DFT results

Compound & Space group & System & Functional & Result & measured \\
\hline
NiCu3 & C2/m & - & DFT-LDA & lattice constant a 4.262 Å; cell length b 2.467 Å; c-axis length 8.205 Å; mass per unit volume 9.749 g/cm3; mean NN distance 2.453 Å; average nearest-neighbor distance around Cu (CN = 12) 2.470 Å & - \\
Ta2Mo2CN3 & No. 156 & - & GGA-PBE & lattice constant a 2.925 Å; c-axis length 11.50 Å & - \\
wurtzite GaP & P63mc & - & GGA-PBE & lattice constant a 3.883 Å; c-axis length 6.391 Å & GaP (P63mc): a = 3.842, c = 6.335 Å (nanostructure, synchrotron X-ray diffraction) \\
Ti3Hf2N5 & No. 166 & - & GGA-PBE & lattice constant a 3.099 Å; c-axis length 37.74 Å & - \\
zirconium trialuminide & No. 12 & Hf atom occupying a Zr lattice site, 1-in-8 replacement & r²SCAN & lattice constant a 5.645 Å; cell length b 5.647 Å; c-axis length 9.059 Å; average distance from the dopant site to its 12 nearest neighbors 2.891 Å; volumetric strain based on volume per atom -0.281 % & - \\
NaCl-type yttrium antimonide & - & Se atom occupying a Sb lattice site, 1-in-16 replacement & GGA-PBEsol & lattice constant a 6.098 Å; average distance from the dopant site to its 6 nearest neighbors 3.013 Å; volumetric strain based on volume per atom -1.093 % & - \\
MoVN2 & No. 194 & - & GGA-PBE & lattice constant a 2.792 Å; c-axis length 11.04 Å & - \\
Au2PbP2 & Cmcm & Sn substituting for P, 1 in 12 & GGA-PBE & lattice constant a 3.371 Å; cell length b 11.65 Å; c-axis length 11.45 Å; average distance from the dopant site to its 4 nearest neighbors 2.568 Å; volumetric strain based on volume per atom 3.823 % & - \\
Hf4C3N & No. 166 & - & r²SCAN & lattice constant a 3.260 Å; c-axis length 31.89 Å & - \\
Sn4SiGe3 & No. 156 & Ag atom occupying a Sn lattice site (site 4 of 4), 1-in-16 replacement & r²SCAN & lattice constant a 4.284 Å; c-axis length 14.11 Å; average distance from the dopant site to its 4 nearest neighbors 2.515 Å; volumetric strain based on volume per atom -1.132 % & - \\
MoW2S6 & - & 2D sheet & DFT-LDA & lattice constant a 3.120 Å; cell length b 16.21 Å; geometric thickness (center to center of the outermost atoms) 3.116 Å & - \\
Ge2SSe & P21/m & - & rVV10 & lattice constant a 4.481 Å; cell length b 3.836 Å; c-axis length 10.98 Å; mass per unit volume 4.509 g/cm3; mean NN distance 2.521 Å; cell angle beta (conventional cell) 90.74 degrees & - \\
Ti3Mo3Co7 & R3m & - & GGA-PBEsol & lattice constant a 4.684 Å; c-axis length 25.22 Å & - \\
Mo4SeTe7 & No. 156 & Sb atom occupying a Te lattice site (site 6 of 7), 4.76% Sb-doped & rev-vdW-DF2 & lattice constant a 3.511 Å; c-axis length 27.45 Å; average distance from the dopant site to its 3 nearest neighbors 2.738 Å; volumetric strain based on volume per atom -1.105 % & - \\
CuRu & No. 166 & - & GGA-PBEsol & lattice constant a 2.610 Å; c-axis length 12.82 Å; mass per unit volume 10.84 g/cm3; mean NN distance 2.610 Å; average nearest-neighbor distance around Cu (CN = 12) 2.612 Å & - \\
NiFe4 & No. 69 & - & GGA-PBE & lattice constant a 2.907 Å; cell length b 3.979 Å; c-axis length 19.93 Å; mass per unit volume 8.129 g/cm3; mean NN distance 2.455 Å; shortest interatomic distance 2.448 Å & - \\
Mo3W & No. 71 & Ta atom occupying a Mo lattice site (next to 6 Mo and 2 W), 6.67% Ta-doped & GGA-PBEsol & lattice constant a 3.143 Å; cell length b 4.442 Å; c-axis length 8.904 Å; average distance from the dopant site to its 8 nearest neighbors 2.739 Å; volumetric strain based on volume per atom 0.608 % & - \\
ZnCuO2 & No. 156 & N atom occupying an O lattice site (site 2 of 6), 1-in-18 replacement & r²SCAN & lattice constant a 3.205 Å; c-axis length 15.49 Å; average distance from the dopant site to its 4 nearest neighbors 1.920 Å; volumetric strain based on volume per atom -0.274 % & - \\
GeSnO4 & No. 65 & - & GGA-PBE & lattice constant a 6.527 Å; cell length b 6.645 Å; c-axis length 3.087 Å; mass per unit volume 6.334 g/cm3; mean NN distance 1.952 Å; shortest interatomic distance 1.909 Å & - \\
Mo6InAs & Pm-3 & - & GGA-PBEsol & lattice constant a 4.984 Å & - \\
CuAl & No. 194 & Mn atom occupying a Cu lattice site, 1-in-18 replacement & GGA-PBEsol & lattice constant a 2.758 Å; c-axis length 8.032 Å; average distance from the dopant site to its 12 nearest neighbors 2.667 Å; volumetric strain based on volume per atom -0.104 % & - \\
tetragonal tungsten trioxide & No. 129 & - & GGA-PBEsol & lattice constant a 5.338 Å; c-axis length 3.913 Å & a = 5.303, c = 3.935 Å (diffraction) \\
ScCu & No. 63 & - & GGA-PBEsol & lattice constant a 3.234 Å; cell length b 9.876 Å; c-axis length 4.280 Å; mass per unit volume 5.272 g/cm3; mean NN distance 2.651 Å; shortest interatomic distance 2.607 Å & - \\
Ba2Li2CS & P-6m2 & - & r²SCAN & lattice constant a 4.174 Å; c-axis length 8.724 Å & - \\
silicon carbide & No. 194 & - & GGA-PBEsol & lattice constant a 2.859 Å; c-axis length 4.746 Å; mass per unit volume 3.963 g/cm3; mean NN distance 2.033 Å; shortest interatomic distance 2.033 Å & SiC (alpha, wurtzite, P63mc): density 3.21 g/cm³ (300 K) \\
iridium & - & - & r²SCAN & lattice constant a 3.853 Å & a = 3.839 Å (293 K) \\
Cs2PbO3 & Cmcm & N substituting for O (3-fold site), 5.56% N & GGA-PBEsol & lattice constant a 11.26 Å; cell length b 7.802 Å; c-axis length 6.076 Å; average nearest-neighbor distance at the doped site 2.130 Å; volumetric strain based on volume per atom 0.462 % & - \\
SnSiO4 & No. 20 & Ga atom occupying a Sn lattice site, 1-in-4 replacement & r²SCAN & lattice constant a 7.299 Å; cell length b 7.189 Å; c-axis length 7.287 Å; average distance from the dopant site to its 4 nearest neighbors 1.824 Å; volumetric strain based on volume per atom -1.034 % & - \\
WSiC2 & P3m1 & under -0.5% of biaxial strain in the (0001) plane (on the ordered crystal's own axes) & GGA-PBEsol & lattice constant a 3.077 Å; c-axis length 11.12 Å & - \\
GaInSSe & No. 160 & I atom occupying a Se lattice site, 1-in-7 replacement & PBE+D3(BJ) & lattice constant a 3.858 Å; c-axis length 24.05 Å; average distance from the dopant site to its 3 nearest neighbors 2.825 Å; volumetric strain based on volume per atom 2.254 % & - \\
hafnium diselenide & No. 164 & (0001) biaxial strain, ε_∥ = -0.5% & PBE+D3(BJ) & lattice constant a 3.697 Å; c-axis length 6.089 Å & unstrained HfSe2 (P-3m1): a = 3.742, c = 6.16 Å \\
Ti2Zn3Ge3 & No. 12 & Ga atom occupying a Zn lattice site (next to 2 Ge, 4 Ti and 6 Zn), 11.1% Ga-doped & GGA-PBEsol & lattice constant a 9.418 Å; cell length b 3.724 Å; c-axis length 7.455 Å; average distance from the dopant site to its 12 nearest neighbors 2.795 Å; volumetric strain based on volume per atom 0.023 % & - \\